Task: estimate the hybrid DFT (HSE06) result for Cu2ZnSiS2Te2 (space group C2).
Answer: calculated smallest valence-to-conduction band gap at the same k-point 1.799 eV

Task: estimate the hybrid DFT (HSE06) result for NaInSnF6 (space group P312, No. 149).
Answer: calculated smallest valence-to-conduction band gap at the same k-point 4.639 eV

Q: What does HISS give for HgMg4Se2Te3 (space group R3m, No. 160)?
A: The calculated smallest valence-to-conduction band gap at the same k-point is 1.900 eV and the directional harmonic mean hole mass ⟨1/mh*⟩⁻¹ is 0.300 m_e.

Task: estimate the GLLB-SC result for zinc-blende ZnS (space group F-43m, No. 216).
Answer: calculated smallest valence-to-conduction band gap at the same k-point 3.653 eV
In the lab, it shows a band gap of 3.7 eV (zincblende, 300 K).

Q: What does optB88-vdW give for Cd4Hg2Se2TeS3 (space group C2, No. 5) (remark: doubtful: the gap is so narrow that the bands may be crossed or inverted)?
A: The calculated smallest valence-to-conduction band gap at the same k-point is 0.141 eV.

Task: estimate the HISS+SOC result for RbHgGaF6 (space group P312).
Answer: calculated smallest valence-to-conduction band gap at the same k-point 6.030 eV, isotropic shear modulus μ (Hill approximation) 11.36 GPa, Hill-averaged Young's modulus 30.39 GPa, stiffness matrix element C11 70.36 GPa, stiffness matrix element C12 48.24 GPa and stiffness matrix element C13 17.22 GPa

Task: estimate the PBE0 result for Cu2InGaTe4 (space group I-4, No. 82) (+2.25% (110) biaxial strain).
Answer: calculated smallest valence-to-conduction band gap at the same k-point 1.455 eV
In experiments on Cu2InGaTe4 (alloy, I-42d), the band gap is 1.27 eV (film, optical absorption).

Task: estimate the RS-DDH result for tin sesquioxide (space group P21/c, No. 14) (-2.25% (001) biaxial strain).
Answer: calculated smallest valence-to-conduction band gap at the same k-point 2.540 eV

Task: estimate the evGW@r²SCAN result for LaCuSeTe (space group R-3m).
Answer: calculated smallest valence-to-conduction band gap at the same k-point 1.447 eV

Q: What does DFT-PBEsol give for Y2GaAlN4 (space group P3m1, No. 156)?
A: The calculated smallest valence-to-conduction band gap at the same k-point is 1.830 eV.

Task: estimate the hybrid DFT (HSE06) result for Mg2PbSnS4 (space group Pmm2, No. 25) (same cell size and shape as Mg2PbSnSe4).
Answer: calculated smallest valence-to-conduction band gap at the same k-point 1.969 eV

Q: What does hybrid DFT (HSE06) give for MgCd3STe3 (space group Amm2, No. 38)?
A: The calculated smallest valence-to-conduction band gap at the same k-point is 1.456 eV.

Task: estimate the TM result for lead dioxide (space group I4/m, No. 87) (uniaxial strain ε = -4.5% along [110]).
Answer: calculated smallest valence-to-conduction band gap at the same k-point 0.730 eV

Task: estimate the GW (G₀W₀@HSE06) result for In5ScN6 (space group P31m, No. 157).
Answer: calculated smallest valence-to-conduction band gap at the same k-point 1.666 eV

Q: What does RS-DDH give for CaGa2Sb2O7 (space group R32, No. 155)?
A: The calculated smallest valence-to-conduction band gap at the same k-point is 5.541 eV.

Q: What does hybrid DFT (HSE06) give for silica (space group C2, No. 5)?
A: The calculated smallest valence-to-conduction band gap at the same k-point is 7.463 eV.
Experimentally, SiO2 (P42/mnm) has an optical gap of 8.75 eV (single crystal, 290 K, optical absorption threshold).

Q: What does DD-RSH-CAM give for CdS (space group R3m) (+1.5% biaxial strain in the (0001) plane)?
A: The calculated smallest valence-to-conduction band gap at the same k-point is 2.589 eV.
Experiment gives unstrained CdS (P63mc) a band gap of 2.42 eV (bulk).

Q: What does SCAN0 give for Li3Sc3Ag3Al2Ga (space group Imm2, No. 44)?
A: The calculated smallest valence-to-conduction band gap at the same k-point is 0.881 eV.

Q: What does TASK give for HgBiOSe (space group C2)?
A: The calculated smallest valence-to-conduction band gap at the same k-point is 2.378 eV.

Q: What does M06-SX give for red lead (space group Pbam, No. 55) (+0.75% (100) biaxial strain)?
A: The calculated smallest valence-to-conduction band gap at the same k-point is 2.855 eV.

Q: What does LDA+SOC give for InAl3P3As (space group Pmm2, No. 25) (same cell size and shape as GaAl3P3As)?
A: The calculated smallest valence-to-conduction band gap at the same k-point is 1.318 eV.

Q: What does DFT (r2SCAN) give for PtS (space group P42/m) (-3% uniaxial strain along [110])?
A: The calculated smallest valence-to-conduction band gap at the same k-point is 0.444 eV.
Measurements on unstrained PtS (P42/mmc) find an optical gap of 0.8 eV (298 K).

Q: What does DFT-PBEsol give for MgCd3Se4 (space group R3m, No. 160) (same cell size and shape as MgCd3S4)?
A: The calculated smallest valence-to-conduction band gap at the same k-point is 1.080 eV.

Task: estimate the DD-RSH-CAM result for C2F6O3 (space group P-1, No. 2).
Answer: calculated smallest valence-to-conduction band gap at the same k-point 13.22 eV